r2SCAN meta-GGA predicts that the (110) surface of HfPd2Ag [P4/mmm] (9.6 Å film) has a density of states within about 0.2 eV of the Fermi energy of 0.402 states/eV per atom.
DFT (PBEsol) predicts that Mg2Cd3S3Te2(11-20) [R3m] (6.4 Å film) has a VBM depth below vacuum of 5.59 eV.
HSE06 hybrid DFT predicts that the (100) surface of Pd3Ni7 [C2/m] (12.7 Å film) (remark: doubtful: it includes the strain energy of another functional's geometry) has a surface energy σ of 1.30 J m-2.
r2SCAN meta-GGA predicts that the point defect Be(Pd) in TaPd [P4/nmm] (1 in 16) has a lattice parameter along the a axis of 3.281 Å, a c lattice constant of 6.039 Å, a mean distance between the dopant and its 14 nearest neighbours of 2.881 Å and a per-atom volume change ΔV/V_0 of -0.871 %.
HSE06 hybrid DFT gives V5Al2(100) [C2/m] (13.7 Å film) a workfunction of 3.95 eV.
rMS-RPBEl predicts that the (100) surface of SrInN [P4/nmm] (9.6 Å film) has a computed band gap of 0.00 eV.
r2SCAN meta-GGA predicts that Ru substituting for Hf (8-fold site) in Hf5Si3 [P63/mcm] (1 in 20) has a lattice parameter along the a axis of 7.820 Å, a c lattice constant of 5.440 Å, a mean distance between the dopant and its 8 nearest neighbours of 2.681 Å and a per-atom volume change ΔV/V_0 of -1.791 %.
Experimentally, Cd0.6Mg0.4Te (alloy, F-43m) has a band gap of 2.35 eV (film, 5 K). DFT (PBEsol) gives Mg2Cd3Te5 [Cm] a computed largest E_g near the Fermi energy of 1.266 eV and a computed HOMO-LUMO gap of 1.266 eV.
HSE06 hybrid DFT predicts that Ba6MoW3O18 [R3] has a density of 6.979 g/cm3, an average nearest-neighbour interatomic distance of 2.074 Å, a lattice parameter along the a axis of 10.15 Å, a c lattice constant of 14.07 Å, a W–neighbour distance averaged over the 3 closest atoms of 1.811 Å and a Mo–neighbour distance averaged over the 3 closest atoms of 1.779 Å.
HSE06 hybrid DFT predicts that SrMnSb2(100) [P4/nmm] (6.5 Å film) (remark: not the ground state) has a computed band gap of 0.00 eV.
DFT (PBEsol) gives TiTaN [P3m1] an elastic stiffness coefficient c33 of 462.4 GPa, an elastic stiffness coefficient c44 of 119.1 GPa and a ν (Hill average) of 0.274.
SevenNet-0 (machine-learned potential) predicts that Sc3Hf3Ti2N8 [R-3m] has a bulk modulus K of 253 GPa.
TPSS predicts that a neutral As-on-Al antisite (site 2 of 5) in In2Al5As6Sb [Cm] (42-atom cell, from the pure elements) (remark: doubtful: it includes the strain energy of another functional's geometry) has a formation energy E_f of 2.27 eV.
r2SCAN meta-GGA gives the (100) surface of TiVAl2 [I4/mmm] (7.7 Å film) an average nearest-neighbour interatomic distance of 2.676 Å, a slab thickness d between the centres of the outermost atoms of 5.857 Å and a smallest interatomic separation of 2.648 Å.
DFT (PBEsol) gives the (100) surface of VCr2Mn [I4/mmm] (10.0 Å film) a surface energy σ of 3.44 J m-2.
DFT (PBEsol) gives a neutral As-on-Zr antisite (14-fold site) in Zr6RhAs2 [P31m] (27-atom cell, from the pure elements) a formation energy E_f of 0.14 eV.